At the r2SCAN level, Co5Si [P4/mmm] shows a net spin moment of 1.27 μB/atom.
According to HSE06, a (100)-oriented surface of ordered Mn₂Ga₀.₅Al₂.₅ [No. 12] (slab thickness = 17.7 Å) has a net spin moment of 1.40 μB/atom.
At the MGGAC level, BaMnAs₂O₈ [No. 12] (remark: not the ground state) shows a net spin moment of 0.25 μB/atom.
When PuSb (Fm-3m) is measured, the saturation moment per atom is 0.34 μB (single crystal, 5 K, SQUID magnetization). At the PBEsol+SOC level, NaCl-type PuSb shows a net spin moment of 2.33 μB/atom.
According to PBEsol+SOC, Mn₂AlSi [No. 139] has a net spin moment of 1.05 μB/atom.
According to HISS, Co₃Cu [No. 166] has a net spin moment of 1.35 μB/atom.
At the r2SCAN level, Pd2Ni [I4/mmm] shows a net spin moment of 0.55 μB/atom.
At the AM05 level, TiVO₄ [No. 119] shows a net spin moment of 0.16 μB/atom.
According to PBEsol+SOC, CrIr₃ [No. 194] has a net spin moment of 0.15 μB/atom.
At the PBEsol level, FeMoCo₁₆ [No. 12] shows a net spin moment of 1.35 μB/atom.
According to r²SCAN+rVV10, a (10-11)-oriented surface of Co₃Al₄ [No. 166] (slab thickness = 3.4 Å) has a net spin moment of 0.39 μB/atom.
According to PBEsol+SOC, TmH₃ [No. 194] has a net spin moment of 0.38 μB/atom.
At the HSE06 level, a sheet of Mn₂GeI₆ [No. 162] (2-layer slab) (remark: not the ground state) shows a net spin moment of 1.11 μB/atom.
According to LDA, a (100)-oriented surface of UIr₂Ge₂ [No. 129] (slab thickness = 4.1 Å) (remark: not the ground state) has a net spin moment of 0.25 μB/atom.
At the PBEsol level, Ta₂Mn₇FeCd₂ [No. 6] shows a net spin moment of 0.47 μB/atom.
According to PBEsol, a (10-10) film of CrPdP (about 11 Å thick, with tungsten in place of the outermost chromium) has a net spin moment of 0.56 μB/atom.
At the r²SCAN+rVV10 level, CoPt₃Ni₃ [No. 44] shows a net spin moment of 0.80 μB/atom.
At the r²SCAN+D3(BJ) level, a sheet of NbFeSe2 [P21/c] (1 layer) shows a net spin moment of 0.49 μB/atom.
According to r2SCAN, V₂Sn₃Se₁₀ [No. 12] has a net spin moment of 0.13 μB/atom.
At the LDA level, FeNi4Al [C2/m] shows a net spin moment of 0.60 μB/atom.
According to PBEsol, a (010)-oriented surface of In₂MnTeO₈ [No. 65] (slab thickness = 10.4 Å) has a net spin moment of 0.25 μB/atom.
According to HSE06, MnVSn2Se8 [P-1] (remark: not the ground state) has a net spin moment of 0.35 μB/atom.
At the HISS level, SrRuTeO₆ [No. 149] shows a net spin moment of 0.22 μB/atom.
According to HISS, ErCu₂In [No. 225] has a net spin moment of 0.76 μB/atom.
At the PBEsol level, a (10-11)-oriented surface of Zr₆Fe₇ [No. 166] (slab thickness = 8.5 Å) shows a net spin moment of 0.77 μB/atom.
According to r2SCAN, LiVTiSe₄ [No. 8] has a net spin moment of 0.29 μB/atom.
According to PBEsol, the (10-10) surface of Ru5Co [R32] (4.0 Å film) has a net spin moment of 0.28 μB/atom.
At the EV93 level, a (10-10) film of Mn₂AlO₆ (thickness ≈ 8 Å, indices referred to the ordered cell, Zn substituted for the outermost Mn) shows a net spin moment of 0.13 μB/atom.
At the PBEsol+SOC level, CeAgPb [No. 186] shows a net spin moment of 0.32 μB/atom.
At the HSE06 level, a (110)-oriented surface of Nb₅WMn₄ [No. 123] (slab thickness = 8.7 Å) shows a net spin moment of 0.68 μB/atom.
According to r2SCAN, a (010)-oriented surface of CrGa₂Sb₂ [No. 72] (slab thickness = 5.8 Å) has a net spin moment of 0.41 μB/atom.
According to r2SCAN, a (100)-oriented surface of Sr₂Mn₃As₂O₂ [No. 139] (slab thickness = 7.8 Å) has a net spin moment of 1.52 μB/atom.